HISS predicts that the (1 1 0) facet of Ba3ZnN2O (space group P4/mmm, #123) (11.5-Å-thick slab) has an ionization potential of 2.97 eV. HSE06 predicts that a neutral native tellurium interstitial (Te_i) in Cd3SSeTe (space group Pm, #6) (calculated in a cell of 24 atoms) has a maximum change in position of a host atom of 1.251 angstrom. HSE06 predicts that NiPd3Au3In2 (space group Cm, #8) has a calculated E_gap of 0.00 eV. r2SCAN gives a neutral platinum monovacancy (V_Pt) (12-fold site) in CaPt3P (space group C2/m, #12) (calculated in a cell of 30 atoms) an average DOS within approximately ±0.4 eV of the Fermi level of 0.345 states/eV per atom. PBEsol gives a palladium dopant on a platinum site (Pd_Pt) in Ca2Pt3Sn (space group R-3m, #166) (site fraction 1/12) an average DOS within approximately ±0.4 eV of the Fermi level of 0.441 states/eV per atom. PBEsol gives Ti6TaCo5 (space group Immm, #71) an atomic volume of 13.3 Å3/atom. r2SCAN gives the (11-20) surface of Hf4AuC2P (space group P-6m2) (8.3 Å film) a WF of 3.78 eV. DD-PBE0 predicts that a nickel dopant on a phosphorus site (Ni_P) in wurtzite-derived Zn2PN3 (doped with 12.5% nickel) has a calculated maximum bandgap in the neighbourhood of the Fermi energy of 2.078 eV, a calculated highest occupied to lowest unoccupied eigenvalue gap of 1.536 eV, a net magnetic moment of the simulation cell (spin only) of 1 μB and a maximum local spin moment of 0.703 μB. Measurements on undoped Zn2PN3 (Cmc21) find a band gap of 3.7 eV (powder, diffuse reflectance). EV93 gives HgZn3SSe3 (space group Cm) a directionally averaged hole effective mass (harmonic mean) of 0.305 m_e. r2SCAN predicts that the (1 0 0) facet of GdVO3 (space group Pnma, #62) (11.2-Å-thick slab) (remark: not the ground state) has a conduction band minimum below the vacuum level of 3.22 eV. HSE06 gives the (0 0 1) facet of CsAu2F7 (space group C2/c, #15) (6.3-Å-thick slab) an ionization potential of 9.23 eV. r2SCAN predicts that neutral silver on the barium site (Ag_Ba) in Ba2AgAuSb2 (space group P-6m2, #187) (calculated in a cell of 24 atoms) has an average DOS within approximately ±0.4 eV of the Fermi level of 0.164 states/eV per atom. PBEsol gives the (1 0 0) facet of RbK2PtO4 (space group I-4m2, #119) (15.8-Å-thick slab) a WF of 4.53 eV. r2SCAN gives the (1 1 0) facet of Zr2Ta3C5 (space group I4/mmm, #139) (9.1-Å-thick slab) a surface energy per unit area of 1.46 J/m^2. r2SCAN+rVV10 predicts that BaNi4O8 (space group R-3m, #166) (remark: doubtful: the average over energy may be far from the value at the Fermi level itself, and can even change the other way) has an average DOS within approximately ±0.4 eV of the Fermi level of 0.400 states/eV per atom and a spin polarization around the Fermi energy of 13.60 %. HSE06 gives the (0 1 0) facet of Pt7Cu4 (space group P-1, #2) (13.8-Å-thick slab) an average DOS within approximately ±0.2 eV of the Fermi level of 0.601 states/eV per atom.